Task: estimate the PBE result for ordered Cd0.75Zn0.25Se in P-43m.
Answer: density ρ 5.308 g/cc, mean NN distance 2.570 Å, lattice constant a 6.080 Å and ⟨d_NN⟩ (Se site, 4-fold coordination) 2.635 Å

Task: estimate the LDA result for indium aluminum arsenide (In6AlAs7) in I-4m2.
Answer: density ρ 5.511 g/cc, mean NN distance 2.579 Å, lattice constant a 4.232 Å, lattice constant c 41.73 Å and ⟨d_NN⟩ (As site, 4-fold coordination) 2.589 Å

Q: What does PBEsol give for beta-brass (ZnCu) in Pm-3m?
A: The density ρ is 8.656 g/cc, the mean NN distance is 2.523 Å, the lattice constant a is 2.914 Å and the ⟨d_NN⟩ (Cu site, 8-fold coordination) is 2.523 Å.
In experiments on ZnCu (Pm-3m), the density is 8.32 g/cm³ (zhanghengite, calculated from X-ray cell) and a = 2.954 Å (β, CsCl type).

Task: estimate the PBEsol result for ordered Pd2Ge0.5Si0.5 in P-6m2.
Answer: density ρ 10.24 g/cc, mean NN distance 2.535 Å, lattice constant a 4.209 Å, lattice constant c 5.564 Å and mean distance between the Pd site and its first-shell neighbors 2.753 Å

Task: estimate the PBE result for Ag4SiCO6 in C2.
Answer: density ρ 4.835 g/cc, mean NN distance 1.687 Å, lattice constant a 6.901 Å, unit cell dimension b 10.12 Å, lattice constant c 6.456 Å and cell angle beta (conventional cell) 120.2 °

Q: What does PBEsol give for CsRbGeBr3I3 in C2?
A: The density ρ is 4.597 g/cc, the mean NN distance is 2.866 Å, the lattice constant a is 10.78 Å, the unit cell dimension b is 11.09 Å, the lattice constant c is 7.691 Å and the cell angle beta (conventional cell) is 134.2 °.

Task: estimate the PBEsol result for mercury telluride (HgTe) in P63mc.
Answer: density ρ 7.869 g/cc, mean NN distance 2.820 Å, lattice constant a 4.607 Å, lattice constant c 22.61 Å and ⟨d_NN⟩ (Te site, 4-fold coordination) 2.823 Å
When HgTe (zincblende, F-43m) is measured, the density is 8.12 g/cm³ (calculated from unit cell).

Q: What does PBE+D3(BJ) give for MoTaSSe3 in P3m1?
A: The density ρ is 7.593 g/cc, the mean NN distance is 2.517 Å, the lattice constant a is 3.322 Å, the lattice constant c is 12.49 Å and the ⟨d_NN⟩ (Mo site, 6-fold coordination) is 2.534 Å.

Task: estimate the PBEsol result for cesium platinum carbide (Cs2PtC2) in P-3m1.
Answer: density ρ 5.707 g/cc, mean NN distance 2.214 Å, lattice constant a 5.598 Å, lattice constant c 5.198 Å and ⟨d_NN⟩ (Cs site, 3-fold coordination) 3.279 Å
Experimentally, Cs2PtC2 (P-3m1) has a = 5.63, c = 5.229 Å (diffraction).

Task: estimate the rev-vdW-DF2 result for cadmium tin oxide (CdSn3O4) in Cm.
Answer: density ρ 6.694 g/cc, mean NN distance 2.160 Å, lattice constant a 5.148 Å, unit cell dimension b 4.570 Å, lattice constant c 11.40 Å and cell angle beta (conventional cell) 99.86 °

Task: estimate the PBE result for titanium molybdenum nitride (TiMoN) in R3m.
Answer: density ρ 7.098 g/cc, mean NN distance 2.088 Å, lattice constant a 2.990 Å, lattice constant c 14.31 Å and ⟨d_NN⟩ (Ti site, 3-fold coordination) 2.073 Å

Task: estimate the PBE result for HfGeSi2O8 in R3m.
Answer: density ρ 2.843 g/cc, mean NN distance 1.657 Å, lattice constant a 5.602 Å, lattice constant c 28.06 Å and ⟨d_NN⟩ (Hf site, 4-fold coordination) 1.919 Å

Q: What does PBE give for VCrO4-III?
A: The density ρ is 3.894 g/cc, the mean NN distance is 1.763 Å, the lattice constant a is 5.584 Å, the unit cell dimension b is 8.356 Å, the lattice constant c is 6.103 Å and the smallest separation between any chromium atom and another atom is 1.949 Å.
Measurements on VCrO4 (Cmcm) find a = 5.589, b = 8.252, c = 5.993 Å (on the paper's own axes).

Q: What does PBEsol give for ordered Ge0.5Si0.5O2 in F-43m?
A: The density ρ is 2.412 g/cc and the mean NN distance is 1.628 Å.

Q: What does PBEsol give for barium zirconium tin oxide (Ba2ZrSnO6) in Fm-3m (at a pressure of 8 GPa)?
A: The density ρ is 7.066 g/cc, the mean NN distance is 2.208 Å and the smallest separation between any tin atom and another atom is 2.035 Å.

Task: estimate the PBEsol result for Zr4CN2 in I4/mmm.
Answer: density ρ 6.965 g/cc, lattice constant a 4.563 Å and mean distance between the Zr site and its first-shell neighbors 2.283 Å